DFT results

compound & symmetry & functional & atomic volume [Å³ per atom] & lab value \\
\hline
bismoclite (BiOCl) & - & optB86b-vdW & 18.8 & volume 18.49 Å³/atom (293 K, diffraction) \\
SrCaO2 & R-3m & r²SCAN+rVV10 & 15.3 & - \\
tetragonal PaON & P4/nmm & DFT (r2SCAN) & 13.1 & - \\
tetragonal SnCdNi$_{2}$Y$_{4}$ & I4/mcm & DFT (r2SCAN) & 24.2 & - \\
R-Nb$_{2}$O$_{5}$ & C2/m & DFT (r2SCAN) & 14.0 & volume 14.64 Å³/atom (diffraction) \\
orthorhombic PtLa & Pmma & r²SCAN+rVV10 & 23.9 & - \\
rhombohedral Rb$_{3}$B$_{2}$C$_{6}$ & R$\bar{3}$m & r²SCAN+rVV10 & 29.8 & - \\
monoclinic Pb$_{2}$Sr$_{3}$Tl$_{2}$F$_{12}$ & C2/m & DFT (r2SCAN) & 18.6 & - \\